DFT results

PSeU (P4/nmm, tetragonal) by DFT (r2SCAN) => net spin moment 0.83 Bohr magnetons per atom [expt.: PSeU (I4/mmm): saturation moment per atom = 0.3433 μB (5 K, spontaneous moment from easy-axis magnetisation)]